DFT results

ordered Sn0.1Ge0.6Si0.3 (Cm)
functional: MACE-MPA-0 (machine-learned potential)
remark: without LO-TO splitting
ω_max(Γ): 385 cm^-1

ordered W0.5Mo0.5Te2 (P-6m2), biaxially strained by +2% in the (0001) plane
functional: rev-vdW-DF2
remark: without LO-TO splitting
ω_max(Γ): 279 cm^-1

tantalum monoboride (TaB) (Fm-3m)
functional: r²SCAN
remark: without LO-TO splitting
ω_max(Γ): 590 cm^-1

GdLuO3 (gadolinium lutetium oxide) (P3m1)
functional: SevenNet-0 (machine-learned potential)
remark: without LO-TO splitting
ω_max(Γ): 507 cm^-1

zirconium disulfide (ZrS2), 2D form, ε_xx = +1.5%, other strain components zero, x ∥ shortest lattice vector
functional: GGA-PBE
remark: without LO-TO splitting
ω_max(Γ): 328 cm^-1

SnCu5O6 (tin copper oxide) (P3m1)
functional: MACE-MPA-0 (machine-learned potential)
remark: without LO-TO splitting
ω_max(Γ): 473 cm^-1

hexagonal tungsten mononitride (P-6m2)
functional: GGA-PBEsol
remark: without LO-TO splitting
ω_max(Γ): 481 cm^-1

Pb3ZrNb2O9 (lead zirconium niobium oxide) (Cmm2)
functional: MACE-MPA-0 (machine-learned potential)
remark: without LO-TO splitting
ω_max(Γ): 571 cm^-1

indium monotelluride (InTe) (R3m)
functional: PBE+D3(BJ)
remark: without LO-TO splitting
ω_max(Γ): 201 cm^-1

SiGe5N8 (Pm), +0.75% uniaxial strain along [001]
functional: PET-OMat-S (machine-learned potential)
remark: without LO-TO splitting
ω_max(Γ): 907 cm^-1

Ta3Nb (Fm-3m)
functional: SevenNet-l3i5 (machine-learned potential)
remark: without LO-TO splitting
ω_max(Γ): 155 cm^-1

Cr3GaP (chromium gallium phosphide) (Pm-3m)
functional: SevenNet-0 (machine-learned potential)
remark: without LO-TO splitting
ω_max(Γ): 664 cm^-1

germanium selenide (GeSe), 2D form, biaxial strain ε_∥ = +3%
functional: GGA-PBE
remark: without LO-TO splitting
ω_max(Γ): 238 cm^-1

HfGeSi4O12 (C2)
functional: MACE-MPA-0+D3(BJ) (machine-learned potential)
remark: without LO-TO splitting
ω_max(Γ): 1106 cm^-1

CsNaTa2O6 (P4/mmm)
functional: SevenNet-l3i5+D3(BJ) (machine-learned potential)
remark: without LO-TO splitting
ω_max(Γ): 827 cm^-1

KNaSe (potassium sodium selenide) (F-43m)
functional: r²SCAN
remark: without LO-TO splitting
ω_max(Γ): 159 cm^-1

AlYO3 (aluminum yttrium oxide) (P3m1), under 2 GPa
functional: PET-OMAD-S+D3(BJ) (machine-learned potential)
remark: without LO-TO splitting
ω_max(Γ): 717 cm^-1

fluorite-type scandium dihydride
functional: r²SCAN
remark: without LO-TO splitting
ω_max(Γ): 1228 cm^-1

In4TeSSe2, 2D form
functional: GGA-PBEsol
remark: without LO-TO splitting
ω_max(Γ): 266 cm^-1

SnSi3Ge4 (Pmm2), +1% biaxial strain in the (001) plane
functional: GFN1-xTB (tight binding)
remark: without LO-TO splitting
ω_max(Γ): 336 cm^-1

rock-salt lithium chloride, biaxially strained by +2% in the (110) plane
functional: PET-OMAD-S (machine-learned potential)
remark: without LO-TO splitting
ω_max(Γ): 196 cm^-1
expt.: LiCl (Fm-3m): highest zone-centre phonon 201 cm⁻¹ (film, far-infrared transmission)

Ga5AsSb4 (P4/mmm)
functional: PET-OMAD-S (machine-learned potential)
remark: without LO-TO splitting
ω_max(Γ): 142 cm^-1

rubidium chloride (RbCl) (Fm-3m), at the lattice parameters of CsCl
functional: GGA-PBEsol
remark: without LO-TO splitting
ω_max(Γ): 68 cm^-1
expt.: unstrained RbCl (NaCl type, Fm-3m): zone-centre TO phonon 120.5 cm⁻¹ (infrared absorption)

LuLaCO (R3m), +3% axial strain in the [0001] direction
functional: SevenNet-0 (machine-learned potential)
remark: without LO-TO splitting
ω_max(Γ): 502 cm^-1

Zr2HfSiO8 (Amm2)
functional: MACE-MPA-0 (machine-learned potential)
remark: without LO-TO splitting
ω_max(Γ): 824 cm^-1

rutile tin dioxide
functional: r²SCAN
remark: without LO-TO splitting
ω_max(Γ): 765 cm^-1
expt.: highest zone-centre phonon 779.2 cm⁻¹ (rutile, powder, Raman)

ordered GaTe0.5Se0.5 (R3m), biaxially strained by -1.5% in the (0001) plane
functional: MACE-MPA-0+D3(BJ) (machine-learned potential)
remark: without LO-TO splitting
ω_max(Γ): 271 cm^-1

Ni3LaB4O12 (R32)
functional: SevenNet-0 (machine-learned potential)
remark: without LO-TO splitting
ω_max(Γ): 1137 cm^-1

rock-salt scandium phosphide (Fm-3m), under 12 GPa
functional: GGA-PBE
remark: without LO-TO splitting
ω_max(Γ): 366 cm^-1

beta-tin
functional: GGA-PBE
remark: without LO-TO splitting
ω_max(Γ): 117 cm^-1
expt.: highest zone-centre phonon 126.6 cm⁻¹ (β-Sn, Γ5 mode, zero-pressure value of fit to pressure data, Raman spectroscopy)

BiSb (P4/mmm)
functional: PET-OMat-S (machine-learned potential)
remark: without LO-TO splitting
ω_max(Γ): 64 cm^-1

4H-silicon carbide, biaxially strained by +0.75% in the (0001) plane
functional: non-SCC DFTB (tight binding)
remark: without LO-TO splitting
ω_max(Γ): 787 cm^-1
expt.: unstrained SiC (3-layer polytype, F-43m): highest zone-centre phonon 795 cm⁻¹ (Raman)